First-principles data

| formula | space group | measured | functional | result |
|---|---|---|---|---|
| LaAu2B2 | I4/mmm | - | PET-OMat-S (machine-learned potential) | average volume per atom 16.1 Å³/atom |
| TiAg | P-3m1 | TiAg (P4/mmm): volume = 17.17 Å³/atom (diffraction) | DFT (r2SCAN) | average volume per atom 17.3 Å³/atom |
| Ni3CdP | Pm-3m | - | DFT (PBE) | calculated E_gap 0.00 eV |
| RuIr | P-3m1 | - | DFT (LDA) | electronic density of states near the Fermi level (within about 0.2 eV) 0.826 states/eV per atom; mean carrier speed at the Fermi energy 5.512 10⁵ m/s |